NdScSi (I4/mmm): calculated and measured properties

### Lattice constant a
| source | value | notes |
|---|---|---|
| expt. | 4.289 Å | single crystal, single-crystal X-ray diffraction |
| DFT-PBEsol | 4.216 Å | calculated |